Task: estimate the rVV10 result for CsCl-type TlCl.
Answer: formation enthalpy -1.16 eV atom⁻¹
Experimentally, TlCl (Pm-3m) has a formation enthalpy of -204 kJ/mol, or -1.06 eV/atom (cubic, 298 K).

Q: What does LAK give for La5Ge3 (P63/mcm)?
A: The formation enthalpy is -0.71 eV atom⁻¹.

Task: estimate the LDA result for L12 ScPt₃ (Pm-3m).
Answer: formation enthalpy -1.10 eV atom⁻¹
Measurements on it find a formation enthalpy of -380 kJ/mol.

Task: estimate the AM05 result for Heusler LiPd₂Ge.
Answer: formation enthalpy -0.62 eV atom⁻¹

Q: What does vdW-DF-cx give for TiRh (P4/mmm)?
A: The formation enthalpy is -0.74 eV atom⁻¹.
Experiment gives TiRh (phase not stated) a formation enthalpy of -143 kJ/mol (calorimetry at 1400 K, high-temperature mixing calorimetry).

Task: estimate the r2SCAN-L result for Sm4GaSbS9 (Aea2).
Answer: formation enthalpy -1.75 eV atom⁻¹

Task: estimate the HSE06 result for B1 PrAs.
Answer: formation enthalpy -1.74 eV atom⁻¹
Experimentally, it has a formation enthalpy of -73.4 kcal/mol (NaCl structure).

Task: estimate the HSE06 result for La₃CuO₂S₃ (Pnma).
Answer: formation enthalpy -2.60 eV atom⁻¹

Task: estimate the vdW-DF2 result for NaInO₂ (R-3m).
Answer: formation enthalpy -1.83 eV atom⁻¹

Q: What does optB86b-vdW give for B2 YAu (Pm-3m)?
A: The formation enthalpy is -0.91 eV atom⁻¹.

Q: What does GGA-PBEsol give for α-Co₂Si?
A: The formation enthalpy is -0.54 eV atom⁻¹.
Measurements on Co2Si (Pnma) find a formation enthalpy of -27.6 kcal/mol, or -0.399 eV/atom (Co2Si type, orthorhombic).

Q: What does PBE+D3 give for antifluorite Li₂Te?
A: The formation enthalpy is -1.05 eV atom⁻¹.
Experiment gives it a formation enthalpy of -355.64 kJ/mol, or -1.2287 eV/atom (298.15 K).

Q: What does MACE-MPA-0 (a learned potential that was trained on PBE), at its own relaxed structure and not DFT's give for D022 TaAl₃?
A: The formation enthalpy is -0.34 eV atom⁻¹.
In the lab, it shows a formation enthalpy of -95.3 kJ/mol (298 K, Knudsen effusion mass spectrometry).

Task: estimate the PET-OMat (a learned potential that was trained on PBE), at its own relaxed structure and not DFT's result for Na2Ti3O7 (P21/m).
Answer: formation enthalpy -2.76 eV atom⁻¹
In the lab, it shows a formation enthalpy of -3482 kJ/mol, or -3.007 eV/atom (298 K, Kubaschewski's thermochemical tables).

Task: estimate the BEEF-vdW result for monteponite (CdO).
Answer: formation enthalpy -1.07 eV atom⁻¹
In the lab, CdO (Fm-3m) shows a formation enthalpy of -1.34 eV/atom (monteponite, 298 K).

Q: What does vdW-DF2 give for tolbachite (CuCl₂) (C2/m)?
A: The formation enthalpy is -0.77 eV atom⁻¹.
As measured, it has a formation enthalpy of -218 kJ/mol (298 K).

Task: estimate the GGA-PBE result for Na3WO4Cl (P4/nmm).
Answer: formation enthalpy -2.11 eV atom⁻¹

Task: estimate the GGA-PBEsol result for alpha-BaZn₂As₂ (Pnma).
Answer: formation enthalpy -0.69 eV atom⁻¹

Task: estimate the AM05 result for hexagonal LaBr₃.
Answer: formation enthalpy -1.99 eV atom⁻¹
Measurements on it find a formation enthalpy of -907.09 kJ/mol (298 K).

Task: estimate the BEEF-vdW result for antifluorite K₂O (Fm-3m).
Answer: formation enthalpy -1.07 eV atom⁻¹
In experiments on it, the formation enthalpy is -86.4 kcal/mol (anti-fluorite, 298 K).

Task: estimate the HSE06+D3 result for Dy₂O₃ (Ia-3).
Answer: formation enthalpy -3.81 eV atom⁻¹
In experiments on Dy2O3 (Ia-3), the formation enthalpy is -1864 kJ/mol (powder, 298.15 K, assessed combustion and solution calorimetry).

Task: estimate the r2SCAN-L result for ZrGeTe4 (Cmc21).
Answer: formation enthalpy -0.58 eV atom⁻¹

Q: What does vdW-DF3-opt2 give for Ni3V2O8 (Cmce)?
A: The formation enthalpy is -1.75 eV atom⁻¹.

Task: estimate the GGA-PBE result for ilmenite NiTiO₃ (R-3).
Answer: formation enthalpy -2.08 eV atom⁻¹
Experimentally, NiTiO3 (R-3) has a formation enthalpy of -287.35 kcal/mol (298 K).

Q: What does HSE06+D3 give for TiBe₁₂ (I4/mmm)?
A: The formation enthalpy is -0.16 eV atom⁻¹.

Task: estimate the BEEF-vdW, with its ensemble's spread result for YB4 (P4/mbm).
Answer: formation enthalpy -0.60 eV atom⁻¹
As measured, it has a formation enthalpy of -261.7 kJ/mol, or -0.5425 eV/atom (UB4 type, 298 K, reaction calorimetry with Pt).

Task: estimate the BEEF-vdW result for rock-salt LaS (Fm-3m).
Answer: formation enthalpy -2.18 eV atom⁻¹
Measurements on it find a formation enthalpy of -456 kJ/mol (298 K).

Task: estimate the OFR2 result for HoPt₃ (Pm-3m).
Answer: formation enthalpy -1.09 eV atom⁻¹

Q: What does RPBE give for Rb₂Cu₂TiS₄ (P4₂/mcm)?
A: The formation enthalpy is -1.02 eV atom⁻¹.

Task: estimate the vdW-DF2 result for K₂EuSiSe₅ (P2₁/c).
Answer: formation enthalpy -1.14 eV atom⁻¹

Task: estimate the r2SCAN0 result for PdGa (P2₁3).
Answer: formation enthalpy -0.82 eV atom⁻¹
Experiment gives it a formation enthalpy of -143 kJ/mol (give or take 0.024, by high-temperature direct synthesis calorimetry).

Q: What does PBE0 give for spinel MnFe2O4 (Fd-3m)?
A: The formation enthalpy is -1.86 eV atom⁻¹.
In experiments on it, the formation enthalpy is -1229 kJ/mol (298 K).